Simulation summary

We ran r²SCAN+D4 on a sheet of MgCd2Cl6 (C2/m) (1 layer) and found that its computed band gap is 4.85 eV.
When the tetragonal C$_{4}$Hf$_{5}$N(001) surface (No. 87) (9.2 Å thick layer) is calculated with r²SCAN+SOC, the computed band gap is 0.00 eV.
When orthorhombic C$_{5}$MoTa$_{2}$Zr$_{2}$ (No. 44) is calculated with HISS, the computed band gap is 0.00 eV.
When a sheet of monoclinic Hf$_{2}$Se$_{10}$VZr$_{2}$ (No. 12) (2 layers thick) is calculated with DFT-r2SCAN, the computed band gap is 0.00 eV.
When PbCdOCl2 (P21/c) is calculated with DFT-HSE06, the computed band gap is 4.45 eV.
We ran DFT-r2SCAN on CsKIn2F6 (R3) and found that its computed band gap is 3.41 eV.
We ran SG4 on the (110) surface of Ta5W4Pt (P4/mmm) (4.6 Å film) and found that its computed band gap is 0.00 eV.
When BaTiS4 (C2/c) is calculated with DFT-PBEsol, the computed band gap is 1.25 eV.
When cubic cesium cadmium trichloride (No. 221) is calculated with HSE06@PBE, the computed band gap is 2.99 eV. Measurements on CsCdCl3 (P63/mmc) find an optical gap of 4.75 eV (optical absorption).
When triclinic KS$_{2}$Se$_{2}$Sn$_{2}$ (No. 1) is calculated with LC-ωPBE, the computed band gap is 7.09 eV.
We ran DFT-r2SCAN on the (010) surface of Ca5ZnO6 (C2/m) (5.0 Å film) and found that its computed band gap is 1.50 eV.
We ran DFT-r2SCAN on the rhombohedral Ba$_{2}$Pt(11-20) surface (No. 166) (13.5 Å thick layer) and found that its computed band gap is 0.00 eV.
We ran HISS on the orthorhombic Au$_{6}$BiSn$_{3}$(100) surface (No. 36) (9.3 Å thick layer) and found that its computed band gap is 0.00 eV.
We ran DFT-PBEsol on monoclinic AlAs$_{3}$In$_{2}$ (No. 5) and found that its computed band gap is 0.32 eV.
We ran DFT-HSE06 on rhombohedral magnesium orthogermanate (Mg$_{2}$GeO$_{4}$) (No. 148) and found that its computed band gap is 5.27 eV. When Mg2GeO4 (spinel, Fd-3m) is measured, the optical gap is 5.1 eV (film, spectroscopic ellipsometry).
When monoclinic Se$_{3}$Sr$_{4}$ (No. 12) is calculated with DFT-PBEsol, the computed band gap is 0.00 eV.
We ran HISS on a sheet of MgMoO4 (C2/c) (2 layers) and found that its computed band gap is 5.52 eV. Experimentally, MgMoO4 (C2/m) has an optical gap of 4.97 eV (the energy at which the edge's Urbach tails converge, from 100 to 500 K, by optical absorption, on a single crystal).
We ran HSEsol on tetragonal NbPd$_{3}$Zn$_{2}$ (No. 123) and found that its computed band gap is 0.00 eV.
When the tetragonal Mn$_{3}$TaTi$_{2}$(110) surface (No. 123) (4.2 Å thick layer) is calculated with PBEsol+DMFT, the computed band gap is 0.00 eV.
When hexagonal Ni$_{3}$Pt (No. 194) is calculated with BEEF-vdW, the computed band gap is 0.00 eV.
We ran DFT-HSE06 on the orthorhombic ordered Cd$_{0.2}$Hg$_{0.4}$Zn$_{0.4}$Se(100) surface (No. 44) (8.3 Å thick layer) and found that its computed band gap is 1.66 eV.
We ran optB88-vdW on a (10-10) film of Ca$_{2}$RhZn$_{3}$ (around 9 Å in thickness, indices relative to the ordered structure's axes) and found that its computed band gap is 0.00 eV.
We ran HISS on the (110) surface of CaIn3Bi2 (C2/c) (11.2 Å film) and found that its computed band gap is 0.00 eV.
We ran rVV10 on a sheet of MoSeTe (Imm2) (2 layers) and found that its computed band gap is 0.93 eV.